Calculated properties

- ZnIn2SnO6 (R3): r²SCAN+rVV10 ΔH_f -1.84 eV/atom
- FeTiO3 (Cc): spin-polarised G₀W₀@HSE06 onset of empty d states above E_C in HSE06-based G0W0 0.00 eV
- ZnGaAlO4 (Imma): G₀W₀@r²SCAN, before the exciton calculated G₀W₀ quasiparticle gap (excitonic effects neglected) 5.97 eV
- Th4BS3 (Cmmm): r2SCAN magnetic moment 0.00 μB/atom
- BaS4O13 (C2/c): HSE06 calculated minimum direct energy gap 7.05 eV
- NaMoO2 (R-3m): r²SCAN+U density ρ 5.35 g/cm^3, formation energy with respect to competing phases -82 meV atom⁻¹
- CaTi2O4 (Cmcm): r2SCAN ΔH_f -3.23 eV/atom
- Na2ZrTeO6 (P21/c): HSE06 calculated minimum direct energy gap 4.68 eV
- Y2AuS (Cmcm): r2SCAN volume 22.8 Å3/atom
- Sr6Ni (Pnma): r2SCAN magnetic moment 0.07 μB/atom
- ScF3 (Pm-3m): r2SCAN ΔH_f -4.26 eV/atom; vs experimental value: formation enthalpy -1629.2 kJ/mol (298 K)
- Ba3Fe2O6 (I4/mmm): DFT (HSE06) HSE06 band gap before the G0W0 quasiparticle correction 3.02 eV
- half-Heusler LiMgP: a learned potential, Reuss's bound at 300 K, on a structure that the potential relaxed and DFT didn't MLIP-predicted bulk modulus (Reuss average) at 300 K 55.5 GPa
- GaOF (Pnma): derived from G0W0 with the Bethe-Salpeter equation (from r²SCAN) and from G₀W₀@r²SCAN binding energy of the first singlet exciton normalised by the minimum vertical G0W0 gap 8.7 %
- dolomite-type SrSn(BO3)2 (R-3): the RPA on formation and cohesion (on r²SCAN's orbitals) (remark: from white Sn) RPA formation energy -2.68 eV/atom
- Li2CuAl (F-43m): r2SCAN magnetic moment 0.00 μB/atom
- La2Mn2O3S2 (I4/mmm): r2SCAN density ρ 5.46 g/cm^3, formation energy with respect to competing phases 9 meV atom⁻¹, cohesive energy (E_coh) 5.78 eV/atom
- Co13Ir2 (P-1): r2SCAN modulus of rigidity (G) 107 GPa, E 274 GPa
- SrCa2Sb2 (P-3m1): diffusion Monte Carlo on cohesion (with LDA's fixed nodes, against r²SCAN+rVV10) ΔE_coh (DMC − DFT) -0.33 eV/atom
- ThP2S6 (P42/m): HSE06 ΔH_f -0.97 eV/atom
- stannite-type Ag2ZnSnS4, (112) surface plane: r2SCAN surface energy 0.49 J m-2
- Ca3Ag2Zn2P4 (P-3m1): r2SCAN ΔH_f -0.82 eV/atom
- Mg2Cu3Zn (R-3m): r2SCAN ΔH_f -0.18 eV/atom
- Sr2MnMoO6 (P21/c): r²SCAN+U density ρ 5.46 g/cm^3, formation energy with respect to competing phases -14 meV atom⁻¹; vs experimental value: Sr2MnMoO6 ((NH4)3FeF6 type, Fm-3m): density 5.516 g/cm³ (X-ray density)
- cubic LiRhO2: HSE06 volume 9.4 Å3/atom
- WAl4 (Cm): r2SCAN bulk modulus 126 GPa
- AgAsO2 (P21): r2SCAN ΔH_f -0.87 eV/atom
- Fe5Pt4 (I4/mmm): r2SCAN magnetic moment 1.88 μB/atom
- Li2B2S5 (Cmcm), (111) surface plane: r2SCAN VBM depth below vacuum 5.81 eV
- NbS3-I (P-1): r²SCAN+rVV10 density ρ 4.09 g/cm^3, formation energy with respect to competing phases 21 meV atom⁻¹, cohesive energy (E_coh) 4.95 eV/atom; vs experimental value: density 4.143 g/cm³ (distorted ZrSe3 type)
- O'3-NaNiO2 (C2/m): r2SCAN volume 9.8 Å3/atom; vs experimental value: volume 9.98 Å³/atom (diffraction)
- Na4TeO5 (P-1): r2SCAN magnetic moment 0.00 μB/atom